Simulation summary

| Formula | Symmetry | System | Functional | Remark | Result | experiment |
|---|---|---|---|---|---|---|
| CaPdAu6 | I4/mmm | - | HSEsol | - | mean atomic volume 17.4 Å³ per atom | - |
| MoCu6Al | P4/mmm | - | PET-OMat-S (machine-learned potential) | - | mean atomic volume 12.8 Å³ per atom | - |
| Sr2Au3Ga | Pmm2 | - | PET-OMAD-S (machine-learned potential) | - | lowest optical-branch frequency at the BZ center (negative for an imaginary mode) 48.38 cm-1 | - |
| Ta2Co3Cu | R-3m | sheared by +4.5% between the [0001] and [1-100] axes | CHGNet 0.3.0 (machine-learned potential) | - | lowest optical-branch frequency at the BZ center (negative for an imaginary mode) -77.92 cm-1 | - |
| CaAu2As2 | I4/mmm | - | MACE-MPA-0 (machine-learned potential) | doubtful: it relaxed to a cell whose proportions differ from the given one's by over 8% | lowest optical-branch frequency at the BZ center (negative for an imaginary mode) -30.69 cm-1 | - |
| ZrPt2SSe5 | P3m1 | +2.25% uniaxial strain along [0001] | GFN1-xTB (tight binding) | doubtful: it relaxed to a cell whose proportions differ from the given one's by over 8% | DOS within ~0.2 eV of E_F 0.690 states/eV per atom; strain energy 1.564 meV/atom; uniaxial stress (tension positive) 1.266 GPa | - |
| SbRuF6 | R-3 | - | r2SCAN meta-GGA | - | largest on-site spin moment 0.738 μB | - |
| CaMgPH | P4/nmm | - | TPSSh | - | calculated smallest valence-to-conduction band gap at the same k-point 2.099 eV | - |
| rock-salt indium monoarsenide | Fm-3m | uniaxial strain ∥ [110]: -3% | optB88-vdW | - | mean atomic volume 24.1 Å³ per atom | unstrained InAs (F-43m): volume 27.79 Å³/atom (diffraction) |
| HfCu2 | P6/mmm | - | HISS | - | DOS within ~0.2 eV of E_F 0.335 states/eV per atom; average Fermi velocity 6.036 10⁵ m/s | - |
| Rh2CuTi3 | Cmmm | - | DFT-LDA | - | DOS within ~0.2 eV of E_F 0.936 states/eV per atom | - |
| Hf2RuCu | Fm-3m | - | AM05 | - | DOS within ~0.2 eV of E_F 0.727 states/eV per atom; average Fermi velocity 3.861 10⁵ m/s | - |
| Lu3AgGa2 | P4/mmm | - | HSE06 hybrid DFT | - | lowest optical-branch frequency at the BZ center (negative for an imaginary mode) 62.95 cm-1 | - |
| InHgBi2As2 | Pm | - | PET-OMat-S (machine-learned potential) | - | lowest optical-branch frequency at the BZ center (negative for an imaginary mode) 22.03 cm-1 | - |
| In2Al3P4Sb | R3m | (11-20) plane strained biaxially by -1% | HSE06 hybrid DFT | - | mean atomic volume 23.9 Å³ per atom | - |
| Na2PtIBr5 | P1 | - | rVV10 | - | G_Hill 8.53 GPa; Young's modulus (Voigt–Reuss–Hill average) 22.28 GPa; maximum zone-centre vibrational frequency of the computational cell 208.3 cm-1; enthalpy of mixing ΔH_mix from the R-3 end members Na2PtI6 and Na2PtBr6 1.336 meV/atom; Poisson's ratio (Voigt–Reuss–Hill average) 0.306 | - |
| Mo2SSe2Te | R3m | under biaxial strain of +2.4% in the (0001) plane, other dimensions fixed | rVV10 | - | lowest optical-branch frequency at the BZ center (negative for an imaginary mode) 23.53 cm-1 | - |
| Ca4AuCu | I422 | under biaxial strain of +2% in the (001) plane, other dimensions fixed | DFT (PBEsol) | - | lowest optical-branch frequency at the BZ center (negative for an imaginary mode) -46.82 cm-1 | - |
| CaMgPt2Al | I-4m2 | - | HSE06 hybrid DFT | - | lowest optical-branch frequency at the BZ center (negative for an imaginary mode) 95.49 cm-1 | - |
| Au8Sn | I4/mmm | - | HSE06 hybrid DFT | - | calculated E_gap 0.00 eV | - |
| CdZnTe2 | Pmm2 | (001) plane strained biaxially by -1% | r2SCAN meta-GGA | - | calculated smallest valence-to-conduction band gap at the same k-point 1.359 eV | - |
| CaRu2GeAs | I4mm | under biaxial strain of +1% in the (100) plane, other dimensions fixed | rVV10 | - | calculated E_gap 0.00 eV | - |
| NbIr2 | Cmcm | - | rSCAN | - | DOS within ~0.2 eV of E_F 0.705 states/eV per atom | - |
| Tl2Au2Se3S | Amm2 | uniaxial strain ∥ [010]: -1.2% | DFT (PBEsol) | - | mean atomic volume 25.4 Å³ per atom | - |
| Zr2S3Se | P3m1 | - | GFN1-xTB (tight binding) | doubtful: it relaxed to a cell whose proportions differ from the given one's by over 8% | lowest optical-branch frequency at the BZ center (negative for an imaginary mode) 27.98 cm-1 | - |
| Sr2Ca2MgCdAs2Sb2 | Cm | - | PET-OMat-S (machine-learned potential) | - | bulk modulus B_0 36 GPa | - |
| Pb4S2SeTe | P4mm | uniaxial strain ∥ [100]: +1.5% | DFT (PBEsol) | - | mean atomic volume 28.7 Å³ per atom | - |
| BeCdSn2As4 | I-4 | - | r2SCAN meta-GGA | - | hole effective mass m_h* harmonically averaged over directions 0.095 m_0; G_Hill 34.19 GPa; Young's modulus (Voigt–Reuss–Hill average) 86.53 GPa; C11 91.01 GPa; C12 46.27 GPa | - |
| TiSiO4 | I-4 | - | mBEEF | - | formation enthalpy -3.20 eV per atom | - |
| Mn3Si | Fm-3m | - | MACE-MPA-0 (machine-learned potential) | - | formation enthalpy -0.33 eV per atom | formation enthalpy -114 kJ/mol (298 K) |
| Ag2ZnAsS4 | I-42m | - | HSE06 hybrid DFT | - | mean atomic volume 22.5 Å³ per atom | - |
| Lu3AuO6 | P-1 | - | DFT (PBEsol) | - | lowest optical-branch frequency at the BZ center (negative for an imaginary mode) 83.37 cm-1; mean clamped-ion dielectric constant 5.338; direction-averaged n(0) 2.311 | - |